In4SiO8 in C2/m (on the lattice of Y4SiO8) was studied in mBJ, where its CBM effective mass equals 0.34 m0.
Within HSE, GaBa2O3Br in P4/nmm (under an applied pressure of 3 GPa) is found to have a lattice parameter a of 3.995 Å, a cell length c of 15.68 Å, a crystal density of 6.268 g/cm^3, an avg. NN distance rNN of 2.326 Å, a distance from barium to the closest atom in its first coordination shell of 2.645 Å and a distance from Ba to its farthest first-shell neighbor of 2.836 Å.
Within B1WC, Ti2ZrBaO7 in C2 is found to have a theoretical minimum vertical band gap of 5.368 eV.
IrRu4Ni3 in P2/m was studied in GGA-PBEsol, where its formation enthalpy equals 0.1 eV atom⁻¹.
Pb3As2O8 in C2/m (in the Pb3P2O8 lattice) was studied in HSE, where its theoretical band gap equals 4.5 eV.
InGeTe3 in R-3 (-3% (0001) biaxial strain) was studied in PET-MAD-S 1.6+D3(BJ) (machine-learned potential), where its strain energy equals 15.70 meV/atom and its mean in-plane stress σ∥ (positive = tensile) equals -2.816 GPa.
Pt3Se4 in C2/m was studied in SG4, where its D(E) averaged from about 0.2 eV below to about 0.2 eV above EF equals 0.425 states/eV per atom.
carbon diselenide (CSe2) in P42/mnm (under an applied pressure of 0.5 GPa) was studied in PBEsol+D3(BJ), where its shear modulus (VRH average) equals 5.82 GPa, its E_Hill equals 15.77 GPa and its Poisson's ratio (Voigt–Reuss–Hill average) equals 0.355.
MoNb4 in R-3m was studied in GGA-PBEsol, where its bulk elastic modulus equals 200 GPa.
Within GGA-PBEsol, Ca2Rh in I4/mmm is found to have a S-wave velocity of the polycrystalline material of 2.063 km/s and a θD^el of 231.3 K.
Within r²SCAN+D3(BJ), GaIn7Se4S4 in P3m1 (+1.5% (0001) biaxial strain) is found to have an atomic volume of 28 Å^3/atom.
Ti3Nb2ZrGe2Si in Amm2 (+2.4% biaxial strain parallel to (010), zero out-of-plane strain) was studied in GGA-PBEsol, where its D(E) averaged from about 0.2 eV below to about 0.2 eV above EF equals 0.366 states/eV per atom, its strain energy equals 20.68 meV/atom and its mean in-plane stress σ∥ (positive = tensile) equals 8.049 GPa.
Within r²SCAN, CoCuSn6 in R-3 is found to have a D(E) averaged from about 0.2 eV below to about 0.2 eV above EF of 0.537 states/eV per atom.
Zn2BePbSe4 in P3m1 was studied in r²SCAN, where its directionally averaged hole effective mass (harmonic mean) equals 0.446 m0.
BaCu3O4 in Pm-3n was studied in GGA-PBEsol, where its reflectance R at λ = 589 nm equals 28.33 %, its real refractive index (589 nm) equals 1.926, its extinction coefficient κ (λ = 589 nm) equals 1.479, its real refractive index (193 nm) equals 1.206, its extinction coefficient κ (λ = 193 nm) equals 0.779 and its frequency of the lowest Γ-point optical mode (negative values denote imaginary frequencies) equals 98.32 cm-1.
Within GGA-PBEsol, Zn7Se6Te in R3m is found to have an atomic volume of 23 Å^3/atom.
NiPtFeTi in P4mm was studied in r²SCAN, where its D(E) averaged from about 0.2 eV below to about 0.2 eV above EF equals 0.753 states/eV per atom, its ⟨vF⟩ equals 3.309 10⁵ m/s, its spin polarization near the Fermi level equals -65.85 % and its maximum site-projected spin moment equals 2.988 Bohr magnetons.
Within HSE, Ca3Ga2O6 in I4/mmm (+2% uniaxial strain along [100], other dimensions held) is found to have a reflectance R at λ = 589 nm of 9.460 %, a real refractive index (589 nm) of 1.888, an extinction coefficient κ (λ = 589 nm) of 0.000, a real refractive index (193 nm) of 2.159 and an extinction coefficient κ (λ = 193 nm) of 0.239.
Ca2C in Fm-3m was studied in HSE, where its formation enthalpy equals 0.4 eV atom⁻¹.
Ti6CrCo5 in Cmmm was studied in r²SCAN, where its theoretical band gap equals 0.0 eV.
Within LDA+U, CuYF6 in R-3 is found to have an atomic volume of 12 Å^3/atom.
Mo3VS7Se in Cm (-3% axial strain along [001] at fixed cross-section) was studied in HSE06+D3(BJ), where its theoretical band gap equals 0.0 eV.
PtNi in Pmmn (+1% uniaxial strain along [001]) was studied in GGA-PBEsol, where its D(E) averaged from about 0.2 eV below to about 0.2 eV above EF equals 1.546 states/eV per atom, its spin polarization near the Fermi level equals -55.46 %, its maximum site-projected spin moment equals 0.734 Bohr magnetons, its spin-orbit-induced magnetic anisotropy energy (positive for an easy axis) equals 0.591 meV/atom, its magnetocrystalline anisotropy constant K (K > 0 for an easy axis) equals 7.309 MJ/m³ and its μ_orb of the most magnetic element equals 0.023 Bohr magnetons. As measured, unstrained Ni0.5Pt0.5 (alloy, Fm-3m) has an ordered moment of 0.28 μB (for Ni, magnetic diffuse neutron scattering).
Within HSE06+D3(BJ), C38H22 in P21/c (under an applied pressure of 1 GPa) is found to have a theoretical band gap of 1.8 eV.